Calculated properties

When NpRu2Si2 (I4/mmm) is measured, the ordered moment is 1.5 μB (for Np). When NpRu₂Si₂ (neptunium ruthenium silicide) in I4/mmm, tetragonal is calculated with PBEsol, the density of electronic states g(E) within roughly 0.2 eV on either side of the Fermi level is 2.106 states/eV per atom, the DOS spin polarization near E_F is 74.38 % and the highest spin moment of any atom is 3.359 Bohr magnetons.

When WZnAl2 in I-4m2 is calculated with r²SCAN, the density of electronic states g(E) within roughly 0.2 eV on either side of the Fermi level is 0.124 states/eV per atom.

When the (100) facet of Fe-Ni compound FeNi₆ in I4/mmm, tetragonal (thickness t = 4.9 Å) is calculated with r²SCAN, the density of electronic states g(E) within roughly 0.2 eV on either side of the Fermi level is 0.778 states/eV per atom, the DOS spin polarization near E_F is -63.20 % and the highest spin moment of any atom is 3.130 Bohr magnetons.

When a (100) film of Mg4CuZn (about 13 Å thick, with Ca for the outermost Mg) is calculated with r²SCAN, the density of electronic states g(E) within roughly 0.2 eV on either side of the Fermi level is 0.508 states/eV per atom.

When the V-Co compound VCo₅ in Cmmm, orthorhombic is calculated with LDA, the density of electronic states g(E) within roughly 0.2 eV on either side of the Fermi level is 1.529 states/eV per atom, the DOS spin polarization near E_F is -11.61 % and the highest spin moment of any atom is 0.800 Bohr magnetons.

We ran PBEsol on the (010) facet of SnSi₃C in Imm2, orthorhombic (thickness t = 7.5 Å) and found that its density of electronic states g(E) within roughly 0.2 eV on either side of the Fermi level is 0.250 states/eV per atom.

When a (10-10) film of Sc-Zr-Ag compound Sc₆Zr₂Ag (about 15 Å thick, orientation given in the ordered crystal's axes, with yttrium in place of the outermost scandium) is calculated with HSE06, the density of electronic states g(E) within roughly 0.2 eV on either side of the Fermi level is 1.030 states/eV per atom.

We ran HSE03 on the (001) facet of TiTaB₃ (titanium tantalum boride) in Cmcm, orthorhombic (thickness t = 7.7 Å) and found that its density of electronic states g(E) within roughly 0.2 eV on either side of the Fermi level is 0.320 states/eV per atom.